Calculated properties

According to r2SCAN0, 3C-aluminum nitride has a theoretical minimum direct band gap of 6.688 eV. Experimentally, AlN (F-43m) has a smallest direct gap of 5.93 eV (film, spectroscopic ellipsometry).

At the DFT (PBE) level, AlInO3 (space group Imma, no. 74) ((010) plane strained biaxially by -1%) shows a mean atomic volume of 10.2 Å^3/atom.

According to WC, Co2Ta (space group Fd-3m, no. 227) has a DOS within ~0.2 eV of EF of 1.544 states/eV per atom.

At the DFT (PBE) level, B20 cobalt monosilicide shows a mean atomic volume of 10.9 Å^3/atom.

At the DFT (PBE) level, Ba2O6PbTi (space group P4/mmm, no. 123) shows a unit-cell parameter a of 4.195 angstrom, a c of 8.344 angstrom, a ρ_calc of 7.077 g/cm³, an average distance from each atom to its closest neighbor of 2.204 angstrom, a distance from lead to the closest atom in its first coordination shell of 2.097 angstrom and a maximum first-shell Pb–neighbour separation r_max of 2.240 angstrom.

According to DFT (PBEsol), Ga5P3As2 (space group R3m) (-0.5% uniaxial strain along [0001]) has a theoretical VBM–CBM gap of 1.01 eV. Experiment gives unstrained GaAs0.4P0.6 (alloy, F-43m) a band gap of 2.1 eV (300 K).

According to DFT-LDA, O7ScSi2Y (space group C2, no. 5) (under +5.4% shear between [010] and [100]) has a strain energy of 6.390 meV per atom and a shearing stress (τ) of 3.224 GPa.

According to r2SCAN meta-GGA, indium(III) phosphide (InP) (space group P6_3/mmc, no. 194) has a DOS within ~0.2 eV of EF of 0.307 states/eV per atom, a mean Fermi velocity ⟨vF⟩ of 6.371 10⁵ m/s and an energy difference ΔE with respect to the zincblende phase of 343.1 meV per atom.

According to LAK, a sheet of Sb2SeTe2 (strained -3% along both in-plane axes) (remark: doubtful) has an IP of 4.44 eV.

At the PET-OMat-S (machine-learned potential) level, Ge4N8SiZr (space group C2/m, no. 12) shows a shear modulus (VRH average) of 136.4 GPa and a VRH Young's modulus of 331.7 GPa.

At the DFT-LDA level, InS3Sc (space group P6_3/mmc, no. 194) shows a theoretical VBM–CBM gap of 0.80 eV.

At the r2SCAN+rVV10 level, trigonal GST-225 (remark: doubtful: the k-points may have missed a band edge, or a crossing of bands) shows a theoretical VBM–CBM gap of 0.22 eV. In the lab, Ge2Sb2Te5 (P-3m1) shows an optical gap of 0.5 eV (hexagonal).

At the DFT (PBEsol) level, B2C2MnRh3 (space group P-6m2, no. 187) shows a DOS within ~0.2 eV of EF of 0.277 states/eV per atom.

At the rVV10 level, GePS3 (space group Pc, no. 7) shows a mean atomic volume of 22.9 Å^3/atom.

At the rev-vdW-DF2 level, BiGeSb3Te7 (space group P3m1, no. 156) ((0001) plane strained biaxially by -1.2%) shows a mean atomic volume of 31.7 Å^3/atom.

According to GFN1-xTB (tight binding), 24R-SiC (space group R3m) has a mean atomic volume of 11.3 Å^3/atom. In the lab, it shows a volume of 10.37 Å³/atom (24-layer polytype, diffraction).